We ran PET-OMAD-S (machine-learned potential) on TaZrC₂ (space group P4/mmm) and found that its bulk modulus B0 is 262 GPa.
We ran PBEsol on zinc-blende GaAs (space group F-43m) (-1.2% uniaxial strain along [110]) (remark: without LO-TO splitting) and found that its highest phonon wavenumber at q = 0 (without LO–TO splitting) is 267 cm-1. Measurements on unstrained GaAs (F-43m) find a highest zone-centre phonon of 268.2 cm⁻¹ (far-infrared ellipsometry).
We ran SCAN on Al₂InSb₃ (space group I-4m2) and found that its effective mass of electrons is 0.06 mₑ.
We ran r²SCAN on rock-salt ScP (space group Fm-3m) and found that its electron-phonon resistivity at 300 K is 15.9 μΩ cm.
We ran PBEsol on GaBP₂ (space group P3m1) (remark: without LO-TO splitting) and found that its highest phonon wavenumber at q = 0 (without LO–TO splitting) is 707 cm-1.
We ran PBEsol on B₃N₂As (space group I-4m2) and found that its bulk modulus B0 is 255 GPa.
We ran SevenNet-0 (machine-learned potential) on fcc copper ((001) biaxial strain, ε = -1.5%) and found that its average volume per atom is 11.7 Å3/atom. Experimentally, unstrained Cu (Fm-3m) has a volume of 11.81 Å³/atom (diffraction).
When cubic rubidium sulphide ((001) biaxial strain, ε = +0.8%) is calculated with PBEsol, the bulk modulus B0 is 17 GPa.
We ran PET-OMAD-S (machine-learned potential) on ZnCa₂N₂ (space group I4/mmm) and found that its frequency of the lowest Γ-point optical mode (negative values denote imaginary frequencies) is 154.3 cm-1, its lattice thermal conductivity at room temperature, averaged over x, y and z is 9.075 W/m-K, its 300 K lattice thermal conductivity (LTC) transverse to the c axis is 8.566 W/m-K, its κL,c(300 K) is 10.09 W/m-K and its Tr(κL)/3 at room temperature with zero isotopic mass variance is 9.441 W/m-K.
When alpha-KHF2 (space group I4/mcm) (at 8 GPa) is calculated with PET-OMAD-S (machine-learned potential), the average volume per atom is 11.2 Å3/atom. Experimentally, KHF2 (I4/mcm) at ambient pressure has a volume of 13.68 Å³/atom (diffraction).
We ran PET-MAD-S 1.6 (machine-learned potential) on zinc-blende gallium(III) antimonide (space group F-43m) ((001) biaxial strain, ε = -1.2%) and found that its average volume per atom is 28.6 Å3/atom.
When Co₂HfSi₂ (space group I4/mmm) is calculated with PBEsol, the average volume per atom is 13.0 Å3/atom.
We ran PBEsol+D3(BJ) on cubic trilithium antimonide ((001) biaxial strain, ε = +1.6%) and found that its effective mass of electrons is 0.36 mₑ.
When NaO₄Re (space group I4₁/a) is calculated with PBEsol (remark: without LO-TO splitting), the highest phonon wavenumber at q = 0 (without LO–TO splitting) is 975 cm-1.
When hcp cadmium metal (space group P6₃/mmc) is calculated with PBEsol, the a is 2.937 Å, the lattice constant c is 5.646 Å, the mass per unit volume is 8.851 g/cc and the mean distance to the closest neighbouring atom is 2.937 Å. As measured, it has a = 2.979, c = 5.616 Å (hcp, 293 K) and a density of 8.65 g/cm³ (hexagonal, 298 K).
We ran PBEsol on fluorite-type Sn₂Pt (space group Fm-3m) and found that its mass per unit volume is 10.70 g/cc, its mean distance to the closest neighbouring atom is 2.794 Å, its a is 6.452 Å and its ⟨d⟩ from the Sn site to its 4 NNs is 2.794 Å. Experiment gives it a = 6.426 Å (fluorite or antifluorite type).